LiAlO2 [Pmmn] by r2SCAN meta-GGA → volume per atom 8 Å³/atom; vs experiment: LiAlO2 (P41212): volume 10.52 Å³/atom (diffraction)
CuGaF6 [P321] by DFT (PBE) → maximum local magnetic moment 0.97 μB, saturation magnetization 0.00 T, E(lowest non-FM order) − E(FM) -203 meV per magnetic atom
LiF·2H2O [I-42d] by DD-r2SCANH → smallest vertical gap relative to the band gap Eg, both from DD-r2SCANH 0.21 eV
KFeRuO4 [I-4] by DFT (PBE) → maximum local magnetic moment 2.89 μB, saturation magnetization 0.09 T, modulus of the electron spin polarization P(EF) 32 %
spinel MnO2 by r2SCAN+U → volumetric mass density 4.40 g/cm^3; vs experiment: MnO2 (pyrolusite, P42/mnm): density 5 g/cm³
PdPtAu [P4mm] by DFT (PBE) → magnetic moment per atom 0.0 μ_B/atom
Cs2FeCrCl6 [C2/m] by r2SCAN+U → volume per atom 29 Å³/atom
GdRh3Te6 [R-3] by r2SCAN+rVV10 → volumetric mass density 7.59 g/cm^3, ΔE vs. competing phases 70 meV atom⁻¹, atomisation energy per atom 4.36 eV atom⁻¹
LiHfBiO [P4/nmm] by HSE06 hybrid DFT → volume per atom 17 Å³/atom
AgIrO2 [R-3m] by HSE06 hybrid DFT → calculated direct band gap 2.01 eV, volumetric mass density 10.43 g/cm^3
Co2S2BrCl [Pmm2] by r2SCAN+rVV10 → vacuum level offset ΔE_vac between the two sides of an isolated layer 0.48 eV
VAs2 [Immm] by r2SCAN+rVV10 → heat of formation -0.4 eV atom⁻¹
LiGeI3 [P3m1] by r2SCAN+D4 → volume per atom 34 Å³/atom
InBr3 [C2/m] by DFT (PBE) → magnetic moment per atom 0.0 μ_B/atom
LiAlSn2P4 [I-4] by r2SCANh → magnetic moment per atom 0.0 μ_B/atom
EuAuGe [Imm2] by r2SCAN meta-GGA → heat of formation -0.8 eV atom⁻¹
NaMn4O8 [P4_2/m], element: Na by r2SCAN+U → V_avg for complete Na removal 3.19 V
WICl [P-1] by HSE06 hybrid DFT → calculated direct band gap 2.63 eV
CoBe5 [F-43m] by r2SCAN meta-GGA (remark: the magnetic order is undecided) → maximum local magnetic moment 0.13 μB, saturation magnetization 0.03 T, modulus of the electron spin polarization P(EF) 19 %, E(lowest non-FM order) − E(FM) 0.0 meV per magnetic atom
LiZrP [Pnma] by r2SCAN meta-GGA → heat of formation -1.1 eV atom⁻¹
Cs3P7 [R3c] by r2SCAN+rVV10 → volume per atom 34 Å³/atom
Cs3Co2O5 [P2_12_12_1], transition: Curie by r2SCAN+U fit to orders, Monte Carlo → Curie temperature from energy mapping 436 K
Cu2MnVCl6 [R-3] by DFT (PBE) → calculated bandgap 0.8 eV
Mo4Ni5Si3 [P2/m] by r2SCAN meta-GGA → volumetric mass density 8.73 g/cm^3, ΔE vs. competing phases 2 meV atom⁻¹, atomisation energy per atom 5.41 eV atom⁻¹, DOS at the Fermi level 0.62 per eV per atom